PET-OMat-S (machine-learned potential) gives Zr2AuCu (P4/mmm, tetragonal) (remark: doubtful: it relaxed to a cell whose proportions differ from the given one's by over 8%) a G_Hill of 18.19 GPa, an E_VRH of 51.91 GPa, an elastic stiffness constant C11 of 121.8 GPa, an elastic stiffness constant C12 of 112.4 GPa, an elastic stiffness constant C13 of 121.2 GPa and an elastic stiffness constant C33 of 139.2 GPa.
PET-MAD-S 1.6 (machine-learned potential) predicts that HfPtAgCu (I-4m2) has a G_Hill of 51.24 GPa, an E_VRH of 139.1 GPa, an elastic stiffness constant C11 of 187.5 GPa, an elastic stiffness constant C12 of 149.7 GPa, an elastic stiffness constant C13 of 135.6 GPa and an elastic stiffness constant C33 of 250.6 GPa.
PET-OMAD-S (machine-learned potential) predicts that BaSnS2 (P21/m, monoclinic) has a G_Hill of 16.74 GPa, an E_VRH of 43.30 GPa, a ν_VRH of 0.293, a polycrystalline longitudinal sound velocity of 3.499 km s⁻¹, a polycrystalline shear wave velocity of 1.892 km s⁻¹ and a Debye temperature (elastic) of 206.0 K. When BaSnS2 (monoclinic, P21/c) is measured, the Debye temperature is 198 K (powder, calorimetric, heat capacity).
PET-MAD-S 1.6 (machine-learned potential) gives W2Ag2CuAl3 (P4mm, tetragonal) a G_Hill of 56.88 GPa, an E_VRH of 152.8 GPa, an elastic stiffness constant C11 of 228.0 GPa, an elastic stiffness constant C12 of 162.5 GPa, an elastic stiffness constant C13 of 111.7 GPa and an elastic stiffness constant C33 of 239.2 GPa.
DFT (LDA) predicts that LiNbOsGe (F-43m, cubic) has a G_Hill of 87.07 GPa, an E_VRH of 229.1 GPa, an elastic stiffness constant C11 of 272.9 GPa, an elastic stiffness constant C12 of 174.0 GPa and an elastic stiffness constant C44 of 127.1 GPa.
DFT (r2SCAN) predicts that Ga4As3P (Cm) has a G_Hill of 49.03 GPa, an E_VRH of 121.1 GPa, a highest Γ-point phonon frequency of the simulation cell of 347.9 cm^-1, an energy of mixing ΔE_mix (reference states: GaAs and GaP, both in space group P63mc) of 6.615 meV per atom, a ν_VRH of 0.235 and a Vickers hardness (empirical model) of 7.404 GPa.
SevenNet-l3i5 (machine-learned potential) predicts that MoCo5RhGa (Pmmm, orthorhombic) has a G_Hill of 75.93 GPa, an E_VRH of 200.8 GPa, a highest Γ-point phonon frequency of the simulation cell of 260.3 cm^-1, an energy of mixing ΔE_mix (reference states: MoRh6Ga and MoCo6Ga, both in space group P4/mmm) of -0.221 meV per atom, a ν_VRH of 0.322 and a polycrystalline longitudinal sound velocity of 5.485 km s⁻¹.
DFT-PBEsol gives CaSb (P63/mmc, hexagonal) a G_Hill of 19.82 GPa, an E_VRH of 51.18 GPa, an elastic stiffness constant C11 of 60.47 GPa, an elastic stiffness constant C12 of 36.81 GPa, an elastic stiffness constant C13 of 20.07 GPa and an elastic stiffness constant C33 of 93.46 GPa.
MACE-MPA-0 (machine-learned potential) gives TaMo3N4 (P-3m1, trigonal) a G_Hill of 188.0 GPa, an E_VRH of 490.9 GPa, an elastic stiffness constant C11 of 658.6 GPa, an elastic stiffness constant C12 of 293.6 GPa, an elastic stiffness constant C13 of 269.1 GPa and an elastic stiffness constant C33 of 815.2 GPa.
SevenNet-l3i5 (machine-learned potential) gives Li2Cd2PBi (R3m, rhombohedral) a G_Hill of 10.96 GPa, an E_VRH of 29.71 GPa, an elastic stiffness constant C11 of 47.22 GPa, an elastic stiffness constant C12 of 29.48 GPa, an elastic stiffness constant C13 of 25.25 GPa and an elastic stiffness constant C33 of 52.41 GPa.
N12 predicts that Na2CaMgAs2 (P-4m2) has a G_Hill of 16.20 GPa, an E_VRH of 41.10 GPa, an elastic stiffness constant C11 of 58.27 GPa, an elastic stiffness constant C12 of 8.37 GPa and an elastic stiffness constant C13 of 19.19 GPa.
DFT-PBEsol gives MgTiF6 (Fm-3m) a G_Hill of 42.10 GPa, an E_VRH of 108.1 GPa, an elastic stiffness constant C11 of 205.2 GPa, an elastic stiffness constant C12 of 22.61 GPa and an elastic stiffness constant C44 of 23.58 GPa.
SevenNet-l3i5 (machine-learned potential) gives MnInAl (P42/mmc, tetragonal) (remark: not the ground state) a G_Hill of 36.19 GPa, an E_VRH of 94.73 GPa, an elastic stiffness constant C11 of 144.7 GPa, an elastic stiffness constant C12 of 41.52 GPa, an elastic stiffness constant C13 of 55.25 GPa and an elastic stiffness constant C33 of 151.9 GPa.
PET-OMat-S+D3(BJ) (machine-learned potential) gives ZnGeN2 (I-42d) a G_Hill of 96.13 GPa, an E_VRH of 242.2 GPa, an elastic stiffness constant C11 of 248.7 GPa, an elastic stiffness constant C12 of 123.0 GPa, an elastic stiffness constant C13 of 133.4 GPa and an elastic stiffness constant C33 of 237.2 GPa.
DFT (LDA) predicts that Ag2CdSiSSe3 (Cm, monoclinic) has a G_Hill of 17.14 GPa, an E_VRH of 47.21 GPa, a ν_VRH of 0.378, a polycrystalline longitudinal sound velocity of 3.970 km s⁻¹ and a polycrystalline shear wave velocity of 1.761 km s⁻¹.
hybrid DFT (HSE06) gives LaYCo (Immm, orthorhombic) a G_Hill of 18.30 GPa, an E_VRH of 48.04 GPa, a ν_VRH of 0.312, a polycrystalline longitudinal sound velocity of 3.324 km s⁻¹, a polycrystalline shear wave velocity of 1.737 km s⁻¹ and a Debye temperature (elastic) of 194.9 K.